Computed values

## Na3YCl6 (R-3)
GGA-PBE results
energy of formation: -2.06 eV/atom

## Na2Ba2W3O12 (P1)
r2SCAN meta-GGA results
net moment: 0.00 μB/atom

## B1 ZrN
r²SCAN+rVV10 results
energy of formation: -2.02 eV/atom
lab value: formation enthalpy = -87 kcal/mol, or -1.89 eV/atom (298 K)

## Li2CuP (P6_3/mmc)
r²SCAN+rVV10 results
net moment: 0.00 μB/atom

## Li2ZrV2O5 (P-1)
r2SCAN meta-GGA results
energy of formation: -2.68 eV/atom

## Y3Co2 (Pnnm)
r2SCAN meta-GGA results
net moment: 0.12 μB/atom

## Li4Ba3Ti2N6 (Pnnm)
r²SCANh results
calculated least direct gap: 2.57 eV
density: 4.06 g/cm³
energy above competing phases: 124 meV/atom

## TlAuCl4 (I4/mcm)
r²SCAN+rVV10 results
energy of formation: -0.76 eV/atom

## FePt2Al3 (P-3m1)
r2SCAN meta-GGA results
density: 10.66 g/cm³
energy above competing phases: 110 meV/atom
cohesive energy: 5.26 eV/atom
states at Fermi level: 0.36 per eV per atom

## Sb2O2S (I4/mmm)
r2SCAN meta-GGA results
volume: 16.1 Å³/atom

## BaB4O7 (C2)
AFQMC on cohesion (with the RPA's size correction) results
cohesive energy by AFQMC: 6.63 eV per atom
share of the cohesive energy that comes from correlation: 28 %

## PbCl2 (P-62m)
r²SCAN+rVV10 results
density: 6.15 g/cm³
energy above competing phases: 19 meV/atom
cohesive energy: 3.35 eV/atom
lab value: PbCl2 (Pnma): density = 5.85 g/cm³ (293 K), cohesive energy = 797.8 kJ/mol (298 K)

## SrHgHf2O6 (Imm2)
r²SCAN+rVV10 results
calculated band gap: 2.04 eV

## Sr2YNbO6 (Fm-3m)
r2SCAN meta-GGA results
volume: 14.5 Å³/atom
lab value: Sr2YNbO6 (P21/c): volume = 14.05 Å³/atom (293 K, diffraction)

## RaSrTh2O6 (P2_1/m)
PET-MAD, harmonic, on a structure that the potential relaxed and DFT didn't results
lowest optical phonon at Γ (negative if imaginary) by a learned potential: 32 cm⁻¹
highest phonon at Γ without the LO shift by a learned potential: 706 cm⁻¹
lowest phonon among the waves that double the cell (negative if imaginary) by a learned potential: -15 cm⁻¹
most imaginary phonon (negative, or 0 if there is none) by a learned potential: -15 cm⁻¹
top of the phonon spectrum by a learned potential: 706 cm⁻¹

## CaCuSi (P6_3/mmc)
r2SCAN meta-GGA results
density: 3.63 g/cm³
energy above competing phases: 11 meV/atom
cohesive energy: 3.97 eV/atom
states at Fermi level: 0.62 per eV per atom

## Cd3SbI3 (Amm2)
HSE06 hybrid DFT results
calculated least direct gap: 1.48 eV

## ZrAl4C4 (R3m)
r2SCAN meta-GGA results
shear modulus: 84 GPa
Young's modulus: 219 GPa

## wurtz-stannite Cu2MnSiSe4
r2SCAN meta-GGA results
density: 5.03 g/cm³
energy above competing phases: 3 meV/atom
cohesive energy: 3.74 eV/atom

## ThSeS (Pnma)
r²SCAN+rVV10 results
volume: 23.6 Å³/atom

## Cs2HgTe2 (Ibam)
GGA-PBE results
energy of formation: -0.81 eV/atom

## CsCa(OH)3 (P6_3/m)
r2SCAN meta-GGA results
density: 3.40 g/cm³
energy above competing phases: -9 meV/atom
cohesive energy: 4.08 eV/atom

## Cs3CoO3I (P-1)
r²SCAN+U+rVV10 results
largest atomic moment: 0.94 μB
magnetisation: 0.00 T
lead of parallel spins over the best other order: -8.4 meV per magnetic atom

## KVBr2F2 (P4/mmm)
a test of r²SCAN+U+rVV10's magnetic order (no splitting calculated) results
mean altermagnetic splitting in HSE06: 0.000 eV

## MgSnAsP (I2_12_12_1)
r²SCAN+rVV10 results
volume: 26.0 Å³/atom

## Na4CuMn5O10 (C2/m)
r2SCAN meta-GGA results
density: 4.65 g/cm³
energy above competing phases: 52 meV/atom
cohesive energy: 4.55 eV/atom

## β-Co2P2O7
r²SCAN+U results
density: 4.07 g/cm³

## Ba3Al2Si4 (P-3m1)
r2SCAN meta-GGA results
net moment: 0.00 μB/atom

## Ba2SrCl6 (P-62m)
HSE06 hybrid DFT results
calculated band gap: 5.66 eV

## Ca2PdAu (Fm-3m)
r2SCAN meta-GGA results
energy of formation: -0.75 eV/atom

## Cr3O5 (C2/c)
r2SCAN meta-GGA results
largest atomic moment: 2.22 μB
magnetisation: 1.19 T
size of the spin polarisation at Fermi level: 100 %
lead of parallel spins over the best other order: 51.1 meV per magnetic atom

## Mn3CrO6 (Ia-3)
HSE06 hybrid DFT results
net moment: 0.00 μB/atom